crystal, space group, case, method, remark, result, lab value
ordered Ge0.5Si0.5O2, "P321, trigonal", -2% equibiaxial strain in (0001), DFT-PBEsol, -, m_h* (harmonic average over directions) 2.122 mₑ; strain energy 2.985 meV/atom; mean in-plane normal stress in the tension-positive convention -1.382 GPa, -
4H-carborundum, -, -, DFT-r2SCAN, -, m_h* (harmonic average over directions) 0.586 mₑ, "hole mass = 1 m_e (4H, 300 K)"
andalusite (Al2SiO5), -, -2.25% equibiaxial strain in (001), DFT-PBE, -, m_h* (harmonic average over directions) 3.268 mₑ; mean in-plane normal stress in the tension-positive convention -6.327 GPa, -
Mg2CdZn3O6, "Cm, monoclinic", -, revPBE, doubtful, m_h* (harmonic average over directions) 0.768 mₑ, -
α-magnesium dihydride, "P4_2/mnm, tetragonal", under 16 GPa, DFT-PBE, -, m_h* (harmonic average over directions) 0.915 mₑ, -
o-phosphoric anhydride, -, -, DFT-PBE, -, m_h* (harmonic average over directions) 4.381 mₑ, -
AgAl5Se8, "F-43m, cubic", -4.5% equibiaxial strain in (001), WC, doubtful, m_h* (harmonic average over directions) 0.641 mₑ, -
InAlSb2, P3m1, +2% uniaxial strain along [11-20], PBEsol+D3(BJ), doubtful: the gap is so narrow that the bands may be inverted, m_h* (harmonic average over directions) 0.053 mₑ, -
potassium hafnium fluoride, "C2/c, monoclinic", -, DFT (LDA), doubtful, m_h* (harmonic average over directions) 6.189 mₑ, -
SnCd3Hf4O12, "Im-3, cubic", -, DFT-PBEsol, -, m_h* (harmonic average over directions) 1.868 mₑ, -
ordered WS0.5Se1.5, "Pmn2_1, orthorhombic", -1.5% equibiaxial strain in (001), PBE+D3(BJ), -, m_h* (harmonic average over directions) 0.877 mₑ; strain energy 7.085 meV/atom; mean in-plane normal stress in the tension-positive convention -3.940 GPa, -
ZnGe2O5, P-1, -, DFT-PBEsol, -, m_h* (harmonic average over directions) 2.562 mₑ, -
yttrium orthotantalate, "Cmmm, orthorhombic", -, DFT-PBEsol, -, m_h* (harmonic average over directions) 2.309 mₑ, -
Th2CeO6, "Immm, orthorhombic", uniaxial [001] strain of +1.6%, DFT-PBEsol, doubtful, m_h* (harmonic average over directions) 1.240 mₑ, -
Na2CaZnF6, "P4/mmm, tetragonal", -, DFT-PBEsol, doubtful, m_h* (harmonic average over directions) 1.971 mₑ, -
ordered Zn3Ga0.5Al1.5O6, "Cm, monoclinic", -, PBE+D4, -, m_h* (harmonic average over directions) 1.173 mₑ, -
Mg3Zn2CdS3Se3, "P31m, trigonal", uniaxial [0001] strain of +1.2%, DFT-PBE, -, m_h* (harmonic average over directions) 0.345 mₑ, -
Pb2Cd2SnS5, "R3m, rhombohedral", -, TPSS, -, m_h* (harmonic average over directions) 0.353 mₑ, -
AgGaSeS, "I2_12_12_1, orthorhombic", "(001) plane strained biaxially by -3%, remaining dimensions unchanged", DFT (LDA), -, m_h* (harmonic average over directions) 0.252 mₑ; strain energy 21.10 meV/atom; mean in-plane normal stress in the tension-positive convention -5.483 GPa, -
Cs2PbO3, Cmc21, at 2 GPa, TPSS, doubtful, m_h* (harmonic average over directions) 2.902 mₑ, -
ordered inverse spinel dimagnesium titanate, -, -4.5% equibiaxial strain in (001), DFT-r2SCAN, doubtful, m_h* (harmonic average over directions) 1.849 mₑ, -
orthorhombic CsPbBr3, Pnma, "+2% uniaxial strain along [100], other dimensions held", r2SCAN+rVV10, -, m_h* (harmonic average over directions) 1.611 mₑ, "unstrained CsPbBr3 (Pnma): hole mass = 0.24 m_e (single crystal, angle-resolved photoelectron spectroscopy)"
ZrSn3Se8, "P-3m1, trigonal", -1.5% equibiaxial strain in (0001), DFT-r2SCAN, -, m_h* (harmonic average over directions) 0.643 mₑ, -
HgBe3S2Te2, P3m1, -, DFT-PBEsol, -, m_h* (harmonic average over directions) 0.386 mₑ, -
ScAlO3, Cm, -0.8% uniaxial strain along [100], LAK, doubtful, m_h* (harmonic average over directions) 1.670 mₑ, -
Na2BiSbO6, "R3, rhombohedral", -, DFT (LDA), -, m_h* (harmonic average over directions) 4.334 mₑ, -
AlGaO3, R3c, -, DFT-PBEsol, -, m_h* (harmonic average over directions) 1.504 mₑ, -
ordered W0.75Mo0.25S1.5Se0.5, "P3m1, trigonal", "uniaxially strained by +3% along [11-20], zero transverse strain", PBE+D3(BJ), -, m_h* (harmonic average over directions) 0.677 mₑ; strain energy 10.44 meV/atom; uniaxial stress (tension positive) 6.242 GPa, -
rock salt strontium monoselenide, "Fm-3m, cubic", uniaxial [001] strain of +1.2%, GLLB-SC, -, m_h* (harmonic average over directions) 0.524 mₑ, -
ordered GaP0.5As0.5, "P3m1, trigonal", +1.5% equibiaxial strain in (0001), GLLB-SC, -, m_h* (harmonic average over directions) 0.172 mₑ, -
Bi2Te2Se, -, sheet, PBE+D3, -, m_h* (harmonic average over directions) 0.351 mₑ, -
In2AuCl3, "P-3m1, trigonal", -, DFT-r2SCAN, -, m_h* (harmonic average over directions) 0.591 mₑ, -